Simulation summary

Mg7Si4O16H2 (C2) by revPBE+D3 => cell length a 10.221 Å, b 11.622 Å, cell length c 5.678 Å, beta 126.55 degrees
Be2C (diberyllium carbide) (Fm-3m) by DFT-r2SCAN => mean atomic volume 7 Å3/atom; vs expt.: volume 6.77 Å³/atom (diffraction)
trippkeite copper(II) metaarsenite by MS2 => G_iso 14.6 GPa, aggregate Young's modulus 37.3 GPa, ν_iso 0.277, C11 26.6 GPa, C12 19.2 GPa, C13 13.9 GPa
Ba (elemental barium) (Im-3m) by BEEF-vdW => cell length a 4.998 Å; vs expt.: a = 5.019 Å (bcc, 293 K)
orthorhombic perovskite neodymium scandium oxide by r²SCANh => cell length a 5.791 Å, b 8.006 Å, cell length c 5.569 Å; vs expt.: a = 5.776, b = 8.003, c = 5.576 Å (orthorhombic perovskite, Pnma setting, powder X-ray diffraction, on the paper's own axes)
DyAs (Fm-3m) by rev-vdW-DF2 => mean atomic volume 24 Å3/atom; vs expt.: volume 24.14 Å³/atom (diffraction)
MoPt (Pmma) by PBE0 => cell length a 4.445 Å, b 2.713 Å, cell length c 4.943 Å; vs expt.: a = 4.475, b = 2.729, c = 4.914 Å (on the paper's own axes)
ReCl3 (trirhenium nonachloride) (R-3m) by revTPSS (remark: it relaxed far from the starting structure) => enthalpy of formation -0.7 eV/atom; vs expt.: formation enthalpy -264 kJ/mol, or -0.684 eV/atom (298 K)
KInS2 (C2/c) by HSE06+D3 => enthalpy of formation -1.1 eV/atom
YbP (ytterbium(III) phosphide) (Fm-3m) by r²SCAN+D3 => cell length a 5.570 Å; vs expt.: a = 5.551 Å (diffraction)
rhombohedral BiFeO3 (R3c) by B3LYP => calculated lowest direct bandgap 3.68 eV
CdHgSBr (Cmmm) by DFT-r2SCAN => cell length a 9.611 Å, b 16.883 Å